First-principles data

PBEsol predicts that trigonal CdPbSTe (space group P3m1) has an electron effective mass of 0.37 m₀.
SevenNet-0 (machine-learned potential) gives orthorhombic Al₄P₂AsSb (space group Pmm2) a volume per atom of 23 Å3/atom.
PET-OMat-S (machine-learned potential) gives Co5Ge2Si3 (space group P4/mmm) a volume per atom of 12 Å3/atom.
PBEsol predicts that tetragonal Sr₂HfSiO₆ (space group P4/mmm) (at 5 GPa) (remark: doubtful) has an electron effective mass of 0.47 m₀.
rev-vdW-DF2 gives monoclinic Bi₂SbGaTe₆ (space group Cm) (-0.75% biaxial strain in the (100) plane) a volume per atom of 32 Å3/atom.
GFN1-xTB (tight binding) gives orthorhombic ordered W₀.₂₅Mo₀.₇₅Se₂ (space group Pmm2) (+2.4% shear strain between [100] and [010]) (remark: doubtful) an electron effective mass of 1.11 m₀.
SevenNet-l3i5 (machine-learned potential) predicts that rhombohedral ErNbO₂ (space group R3̄m) has a volume per atom of 13 Å3/atom.
SevenNet-l3i5 (machine-learned potential) predicts that tetragonal Pt₄CuAl₁₀ (space group I4/mmm) has a bulk elastic modulus of 115 GPa.
PBE+D3(BJ) predicts that hexagonal CuGaSSe (space group P6̄m2) has a D_calc of 5.025 g/cc, an average nearest-neighbour interatomic distance of 2.345 Å, an a-axis length of 3.826 Å, a c lattice constant of 12.74 Å and an average distance from the Cu site to its 4 nearest neighbors of 2.366 Å.
r²SCAN predicts that orthorhombic dicalcium silicide (remark: without LO-TO splitting) has a highest phonon wavenumber at q = 0 (without LO–TO splitting) of 270 1/cm.
LDA predicts that monoclinic TiSn₃S₄Te₄ (space group C2/m) (+1.8% shear strain between [100] and [010]) has an electronic density of states near the Fermi level (within about 0.4 eV) of 0.445 states/eV per atom.
PET-OMAD-S (machine-learned potential) predicts that hexagonal YPdAl (space group P6̄2m) (-1% biaxial strain in the (11-20) plane) has a volume per atom of 19 Å3/atom.
HSE06 gives monoclinic CdPTe₃ (space group C2/m) a computed bandgap energy of 1.0 eV.
PBE+D3(BJ) gives hexagonal ZrReS₄ (space group P6̄m2) a D_calc of 5.830 g/cc, an average nearest-neighbour interatomic distance of 2.473 Å, an a-axis length of 3.373 Å, a c lattice constant of 11.73 Å and an average distance from the Re site to its 6 nearest neighbors of 2.415 Å.
PBE predicts that monoclinic HfZr₄Ti₃Si₈ (space group Pm) has a shortest Ti–neighbor distance in the first coordination shell of 2.597 Å and a longest Ti–X distance (X = first-shell neighbor) of 2.829 Å.
MACE-MPA-0 (machine-learned potential) gives rhombohedral Ga₅NP₂As₂ (space group R3m) (remark: without LO-TO splitting) a highest phonon wavenumber at q = 0 (without LO–TO splitting) of 534 1/cm.
LDA gives orthorhombic SrPbTi₂O₆ (space group Pmm2) (+1.5% shear strain between [001] and [100]) (remark: doubtful) a mh* (harmonic average over directions) of 1.423 m₀.
PET-OMAD-S+D3(BJ) (machine-learned potential) gives monoclinic ordered AlP₀.₇₅As₀.₂₅ (space group Pm) (-1.5% biaxial strain in the (100) plane) a volume per atom of 20 Å3/atom.
PBE predicts that rhombohedral CuGaTi₂O₆ (space group R3) (+1.6% uniaxial strain along [1-100]) has a c lattice constant of 13.85 Å, a D_calc of 5.124 g/cc, an average nearest-neighbour interatomic distance of 1.916 Å, a shortest Ga–neighbor distance in the first coordination shell of 1.960 Å, a longest Ga–X distance (X = first-shell neighbor) of 2.153 Å and a mean ε_trans of -0.533 %.
PBEsol gives 15R-zinc(II) sulfide (space group R3m) (-2.4% uniaxial strain along [11-20]) a volume per atom of 19 Å3/atom. As measured, unstrained ZnS (15-layer polytype, R3m) has a volume of 19.85 Å³/atom (diffraction).
MACE-MPA-0 (machine-learned potential) gives Fe (space group I4/mmm) (remark: doubtful) a volume per atom of 10 Å3/atom. When Fe (Im-3m) is measured, the volume is 11.78 Å³/atom (diffraction).
PBEsol+U gives monoclinic VP₂O₇ (space group P2₁) a net magnetization of 0.1 μB/atom.
PBEsol gives orthorhombic CaPbZr₂O₆ (space group Pmm2) a heat of formation of -2.9 eV/atom.
PBE gives Cd2LaTaN4 (space group I-4m2) (at 3 GPa) an electronic density of states near the Fermi level (within about 0.2 eV) of 0.061 states/eV per atom.
HSE06@PBE predicts that monoclinic Mg₆O₅S (space group P2/m) has a computed direct band gap of 3.208 eV.
PET-MAD-S 1.6 (machine-learned potential) gives tetragonal Cs₂AuSbI₆ (space group P4/mmm) a heat of formation of -1.0 eV/atom.
PBEsol gives monoclinic Bi₄NO₄Br (space group C2/m) a computed direct band gap of 0.489 eV.
PBE gives monoclinic GaAlO₃ (space group P2₁) (remark: doubtful) a mh* (harmonic average over directions) of 3.810 m₀.
MACE-MPA-0 (machine-learned potential) predicts that cubic manganese disulfide (MnS₂) (space group Fd3̄m) has an energy difference ΔE with respect to the Pnnm phase of -20.32 meV/atom.
PBEsol gives CsRbO (space group F-43m) an a-axis length of 6.894 Å, a D_calc of 4.751 g/cc, an average nearest-neighbour interatomic distance of 2.985 Å, a shortest O–neighbor distance in the first coordination shell of 2.985 Å and a longest O–X distance (X = first-shell neighbor) of 2.985 Å.
PBE+D3(BJ) predicts that trigonal ReSeTe (space group P3̄m1) has a heat of formation of 0.1 eV/atom.
SevenNet-0+D3(BJ) (machine-learned potential) predicts that monoclinic antimony(III) selenide (Sb₂Se₃) (space group C2/m) has a volume per atom of 26 Å3/atom. As measured, Sb2Se3 (Pnma) has a volume of 27.09 Å³/atom (diffraction).